Simulation summary

formula; space group; case; method; remark; result; experiment
γ′-gallium(II) selenide; -; -; rev-vdW-DF2; -; average volume per atom 25.0 A^3/atom; GaSe (P63/mmc): volume = 24.13 Å³/atom (diffraction)
PtPd3Mn4; I4/mmm; -; DFT (PBEsol); -; computed electronic band gap 0.00 eV; -
CsAuAlF6; C2; -; SevenNet-0 (machine-learned potential); without LO-TO splitting; highest phonon wavenumber at q = 0 (without LO–TO splitting) 588 1/cm; -
MnFe2Co; R-3m, no. 166; -; r2SCAN meta-GGA; -; magnetization M 2.74 μB per atom; -
PbCd3SeS3; Cm, no. 8; -; DFT (PBEsol); -; average electron effective mass 0.50 m0; -
Ba4CuZn; P4/mmm, no. 123; -; DFT-LDA; -; electronic DOS in a window of about ±0.2 eV centered on the Fermi energy 1.188 states/eV per atom; -
Ge4C; R3m, no. 160; +2% equibiaxial strain in (0001); optPBE-vdW; -; electronic DOS in a window of about ±0.2 eV centered on the Fermi energy 0.107 states/eV per atom; -
ZrNb3C2N2; Pmmm; -; DFT-LDA; -; electronic DOS in a window of about ±0.2 eV centered on the Fermi energy 0.389 states/eV per atom; -
YTl2BiSe3S; Pm, no. 6; -; DFT (PBEsol); -; formation energy per atom -0.91 eV per atom; -
KNaSn2Bi2; P4mm, no. 99; -; vdW-DF2; -; formation energy per atom -0.20 eV per atom; -
PbSi3; C2/m, no. 12; in the GeSi3 lattice; r²SCAN+rVV10; -; electronic DOS in a window of about ±0.2 eV centered on the Fermi energy 0.129 states/eV per atom; -
BaMn2Sn2; I4/mmm, no. 139; -; DFT-LDA; -; magnetization M 0.00 μB per atom; -